Computed values

Crystal; Symmetry; Case; Functional; Result; expt.
Rb2AuTl; Fm-3m, #225; wavelength: 633, thickness: 10; GGA-PBEsol; reflectance difference between polarizations at 633 nm 0 points; -
Zn2PI; I-42d, #122; -; DD-r²SCANH with spin-orbit coupling; calculated electronic band gap 3.16 eV; -
CaTl3; Pm-3m; -; r²SCAN+rVV10; magnetization M 0.00 μB per atom; -
NaB2AsO6; P-31c; -; r2SCAN meta-GGA; formation enthalpy -2.08 eV atom⁻¹; -
Pd2AuTe3Se3; P31m, #157; -; r²SCAN+rVV10; "hyperbolic window width ΔE 0.00 eV; C* 3; lightness L* 91; a* -1; yellowness (b*) 3; minimum principal-axis plasma energy ħω_p,min 4.53 eV"; -
Dion–Jacobson rubidium calcium niobate; -; -; HSE06 hybrid DFT; calculated electronic band gap 3.02 eV; -
CsIO3; Pmn21; -; r²SCAN+rVV10; magnetization M 0.00 μB per atom; -
La2NiN; Cmcm; -; r2SCAN meta-GGA; magnetization M 0.00 μB per atom; -
CaPb2Cl6; Immm, #71; -; HSE06 hybrid DFT; calculated electronic band gap 4.74 eV; -
Ta2Te; P4/nmm, #129; -; linear response in PBEsol; electron-phonon coupling constant 1.01; -
Na2PdAs2; Cmcm, #63; -; r2SCAN meta-GGA; "ε∞ 12.44; wavenumber of the lowest optical phonon at the Γ point 21 cm⁻¹; highest Γ-point phonon frequency including LO–TO splitting 297 cm⁻¹"; -
NiZn; I41/amd, #141; -; r2SCAN meta-GGA; atomic volume 11.7 Å^3/atom; NiZn (Pm-3m): volume 12.30 Å³/atom (diffraction)
Mg2Pt; P4/nmm, #129; -; r2SCAN meta-GGA; formation enthalpy -0.64 eV atom⁻¹; Mg2Pt (I4/mcm): formation enthalpy -196 kJ/mol (at 298 K, by solution calorimetry)
NaAuTe; Pmma, #51; -; HSE06 hybrid DFT; calculated smallest direct gap 1.96 eV; -
L21 Ru2NbAl; -; -; r2SCAN meta-GGA; formation enthalpy -0.75 eV atom⁻¹; -
PbHgO3; R3c; -; r2SCAN meta-GGA; "visible light transmittance of a film 200 nm thick 5 %; reflectivity R(λ = 633 nm) 21 %; plasmonic figure of merit −ε′/ε″ at 633 nm 0.00; reflectance difference between polarizations at 633 nm 3 points"; -